Calculated properties

1. Li2 Pb2 Se3 in C2/m: B3PW91 calculated energy band gap 1.65 eV
2. Hf1 Ti2 Zn1 in P4/mmm: r²SCAN volume per atom 17.7 Å^3/atom
3. Al4 Co5 Ge1 in P4/mmm, +0.5% uniaxial strain parallel to [001]: DFT-LDA magnetic moment 0.10 μB/atom
4. Si3CGe2 in I-4m2, -1.2% uniaxial strain along [110]: r²SCAN+rVV10 average DOS within approximately ±0.2 eV of the Fermi level 0.045 states/eV per atom, strain energy 1.166 meV/atom, σ_uniaxial (tensile > 0) -1.802 GPa
5. Ni2 Re1 Ti3 in P4/mmm: GGA-PBEsol (remark: without LO-TO splitting) ω_max(Γ) 306 cm-1
6. Al1 In1 S3 in R3m: rev-vdW-DF2 compression modulus 42 GPa
7. HfO2 in Pnma: r²SCAN density 10.06 g/cm³, mean nearest-neighbour (NN) spacing 2.057 angstrom, cell length b 3.455 angstrom, cell parameter along the c axis 3.824 angstrom, average of the 7 shortest interatomic distances from the Hf site 2.157 angstrom [experiment: HfO2 (phase not stated): density 10.108 g/cm³ (X-ray diffraction)]
8. Fe1 Ni1 Pt2 in P4/mmm, (001) in-plane biaxial strain of +1%: HSE volume per atom 13.9 Å^3/atom
9. Hf1 La1 N2 in R-3m: WC calculated energy band gap 0.00 eV
10. As1 Ba1 Li1 in P-6m2: PBE0@PBE calculated energy band gap 1.87 eV
11. Br1 Cl3 K1 Na2 Tl1 in Pm, (001) in-plane biaxial strain of -1.5%: CAM-B3LYP volume per atom 28.2 Å^3/atom
12. NaCl-type indium(II) telluride: HSE average DOS within approximately ±0.4 eV of the Fermi level 0.358 states/eV per atom
13. C5 Hf2 Si3 in Imm2: GGA-PBEsol volume per atom 11.1 Å^3/atom
14. Rh1 Ti2 in I4/mmm, (001) in-plane biaxial strain of -1.2%: SG4 lowest optical-branch frequency at the BZ center (negative for an imaginary mode) 185.3 cm-1
15. Ca4 Cl5 P1 in C2/m, +2% uniaxial strain parallel to [100]: r²SCAN+D3(BJ) calculated minimum vertical band gap 2.287 eV
16. Co4 Ni1 Pd1 Y6 in I4/mmm, +1.2% uniaxial strain parallel to [100]: r²SCAN+rVV10 magnetic moment 0.19 μB/atom
17. 27R-carborundum, +1.5% uniaxial strain parallel to [1-100]: r²SCAN volume per atom 10.4 Å^3/atom [experiment: unstrained SiC (27-layer polytype, R3m): volume 10.34 Å³/atom (diffraction)]
18. ordered YTe0.5Se0.5 in R3m, +0.75% uniaxial strain parallel to [11-20]: PET-OMat-S (machine-learned potential) strain energy 0.298 meV/atom, σ_uniaxial (tensile > 0) 0.492 GPa
19. Bi1 Hf2 Na1 O6 in Imm2, -1% uniaxial strain parallel to [001]: r²SCAN strain energy 0.738 meV/atom, σ_uniaxial (tensile > 0) -1.785 GPa
20. Ca1 Ge2 O2 Sr5 in I4/mmm: GGA-PBEsol Debye temperature from elastic constants 346.5 K
21. Te3SeO8 in Pm: SCAN+rVV10 formation enthalpy -1.07 eV per atom
22. La1 Mg2 Pt2 in P4/mmm: vdW-DF3-opt2 calculated energy band gap 0.00 eV
23. Br6 In2 K1 Y1 in R3: r²SCAN+rVV10 formation enthalpy -1.71 eV per atom
24. Rh3 Ru1 in Cmmm: GGA-PBEsol formation enthalpy 0.03 eV per atom
25. F6 In1 Na1 Sr1 in P312: HSEsol calculated energy band gap 7.70 eV
26. ordered Mg0.5Cd0.5O in R-3m: RPA@r²SCAN formation enthalpy -2.11 eV per atom
27. RhPdZnAl in P4mm, on the lattice of RhPdZnGa: DFT-LDA average DOS within approximately ±0.2 eV of the Fermi level 0.289 states/eV per atom, mean Fermi velocity ⟨v_F⟩ 6.135 10⁵ m/s
28. Ba5 O2 S4 Sr1 in C2/m: DFT-LDA (remark: doubtful: it includes the strain energy of another functional's geometry) formation enthalpy -2.40 eV per atom
29. ordered Mg0.5Zn0.5Se in I-42d: PET-OMAD-S (machine-learned potential) Hill shear modulus 19.22 GPa, isotropic Young's modulus in the Voigt–Reuss–Hill (VRH) scheme 51.44 GPa, elastic modulus C11 69.61 GPa, elastic modulus C12 45.19 GPa, elastic modulus C13 45.36 GPa, elastic modulus C33 66.81 GPa
30. Al1 Au1 Zr1 in F-43m: LAK calculated energy band gap 0.90 eV
31. Li1 N1 S1 Sr2 in P4/mmm: SevenNet-l3i5 (machine-learned potential) (remark: without LO-TO splitting) ω_max(Γ) 561 cm-1
32. ordered InP0.75As0.25 in P3m1, +0.8% uniaxial strain parallel to [0001]: HSE length of lattice vector a 4.195 angstrom, cell parameter along the c axis 13.90 angstrom, density 4.916 g/cm³, mean nearest-neighbour (NN) spacing 2.573 angstrom, minimum first-shell coordination distance d_min of P 2.567 angstrom, longest P–neighbour distance in the first coordination sphere 2.575 angstrom